First-principles data

crystal & symmetry & case & theory & remark & result & observed \\
\hline
orthorhombic Ba$_{2}$MgBi$_{2}$ & Cmc2$_{1}$ & - & DD-RSH-CAM & - & theoretical widest gap near the Fermi level 0.975 eV; theoretical gap between filled and empty levels 0.975 eV & - \\
triclinic NbSi$_{7}$N$_{8}$O$_{4}$ & P1 & intermediate defect pair & HISS & doubtful & theoretical widest gap near the Fermi level 2.964 eV & - \\
triclinic BaAg$_{2}$SiSTe$_{3}$ & P1 & bismuth substituting for tellurium (site 3 of 3), x_Bi = 5.56% & HSE06 & - & theoretical widest gap near the Fermi level 0.536 eV; net spin moment of the cell 1 μB; largest spin moment on one atom 0.311 μB & - \\
Si6Ge5Sn & Pm & neutral Li interstitial, 24-atom cell & optB88-vdW & - & theoretical widest gap near the Fermi level 0.437 eV; theoretical gap between filled and empty levels 0.000 eV & - \\
monoclinic Al$_{3}$P$_{2}$As & P2$_{1}$ & - & HSE06 & - & theoretical widest gap near the Fermi level 2.499 eV; theoretical gap between filled and empty levels 2.499 eV & - \\
monoclinic Zn$_{5}$S$_{2}$SeTe$_{2}$ & Cm & neutral tellurium monovacancy (site 2 of 2), supercell size: 30 atoms & SOGGA & - & theoretical widest gap near the Fermi level 1.348 eV; theoretical gap between filled and empty levels 1.348 eV & - \\
SnSb2Te4 & R-3m & Ru substituting for Sn, 1 in 4 & B3PW91 & - & theoretical widest gap near the Fermi level 0.871 eV; theoretical gap between filled and empty levels 0.871 eV & - \\
wolframite-type InVO$_{4}$ & P2/c & titanium substituting for indium, 1 out of 4 & PBE0 & - & theoretical widest gap near the Fermi level 2.875 eV; theoretical gap between filled and empty levels 2.875 eV; net spin moment of the cell 1 μB; largest spin moment on one atom 0.811 μB & - \\
orthorhombic Cd$_{4}$ZnSe$_{2}$Te$_{3}$ & Imm2 & neutral cadmium monovacancy (site 4 of 4), supercell size: 30 atoms & HSE06 & doubtful: the moment doesn't fit the electron count, so bands are partly filled on this k-mesh & theoretical widest gap near the Fermi level 1.051 eV; theoretical gap between filled and empty levels 0.000 eV; net spin moment of the cell 1.444 μB; largest spin moment on one atom 0.285 μB & - \\
monoclinic Zn$_{2}$SeTe & Cm & bromine substituting for tellurium (site 2 of 3), 1 out of 9 & PBEsol & - & theoretical widest gap near the Fermi level 0.812 eV; theoretical gap between filled and empty levels 0.000 eV & undoped ZnSe0.5Te0.5 (alloy, F-43m): band gap 2.12 eV \\
double perovskite Sr$_{2}$InSbO$_{6}$ & - & neutral antisite strontium on the antimony sublattice, supercell size: 40 atoms & PBEsol & doubtful: the moment doesn't fit the electron count, so bands are partly filled on this k-mesh & theoretical widest gap near the Fermi level 2.412 eV; theoretical gap between filled and empty levels 0.000 eV & undoped Sr2InSbO6 (P21/c): band gap 4.2 eV (powder, diffuse reflectance) \\
cubic ScN & - & yttrium substituting for scandium, 1 out of 27 & r²SCANh & - & theoretical widest gap near the Fermi level 0.919 eV; theoretical gap between filled and empty levels 0.919 eV & undoped ScN (Fm-3m): band gap 0.9 eV \\
1T-HfSe2 & P-3m1 & I substituting for Se, 1 in 18 & SCAN+rVV10 & - & theoretical widest gap near the Fermi level 0.831 eV; theoretical gap between filled and empty levels 0.000 eV & undoped HfSe2 (P-3m1): band gap 1.1 eV \\
4H-ZnS & P6$_{3}$mc & lead substituting for zinc (site 1 of 2), 1 out of 16 & optB88-vdW & - & theoretical widest gap near the Fermi level 1.045 eV; theoretical gap between filled and empty levels 1.045 eV & undoped ZnS (4H, P63mc): band gap 3.85 eV \\
Ga3Al4P4As3 & R3m & - & r²SCANh & - & theoretical widest gap near the Fermi level 2.030 eV; theoretical gap between filled and empty levels 2.030 eV & - \\
monoclinic NbOCl$_{2}$Br & C2 & tellurium substituting for bromine, 1 out of 6 & HSE06+D3(BJ) & - & theoretical widest gap near the Fermi level 1.186 eV; theoretical gap between filled and empty levels 1.186 eV; net spin moment of the cell 1 μB; largest spin moment on one atom 0.562 μB & - \\